DFT results

crystal	symmetry	case	theory	result	expt.
vacancy-ordered double perovskite rubidium chloroplatinate	Fm-3m	(001) in-plane biaxial strain of -0.5%	r2SCAN	lowest zone-center optical phonon frequency (negative if imaginary) 49.03 1/cm; direction-averaged optical dielectric constant 3.123; n∞ (orientational average) 1.767; linear birefringence (e-ray index minus o-ray index) 0.000	unstrained Rb2PtCl6 (Fm-3m): refractive index 1.817 (powder, at 589 nm, grain immersion in white light)
C6H2Br2N2O	P212121	at 3 GPa	rVV10	lowest zone-center optical phonon frequency (negative if imaginary) 24.22 1/cm	-
orthorhombic Ag₂PdO₂	Immm	(010) in-plane biaxial strain of -2%	LDA	lowest zone-center optical phonon frequency (negative if imaginary) 22.80 1/cm	-
Ge9Si2C	P3m1	-	GFN1-xTB (tight binding)	lowest zone-center optical phonon frequency (negative if imaginary) 25.10 1/cm	-
orthorhombic VMnCoNi	Pmmm	-	LDA	lowest zone-center optical phonon frequency (negative if imaginary) 196.5 1/cm	-
Pt3CuAl4	Pmmm	-	PET-OMat-S (machine-learned potential)	lowest zone-center optical phonon frequency (negative if imaginary) 25.00 1/cm	-
tetragonal Ta₄W₅	I4/mmm	-	MACE-MPA-0 (machine-learned potential)	lowest zone-center optical phonon frequency (negative if imaginary) 104.2 1/cm	-
trigonal Ir₂Co₅Ni₃	P3m1	-	PET-OMat-S (machine-learned potential)	lowest zone-center optical phonon frequency (negative if imaginary) 38.77 1/cm	-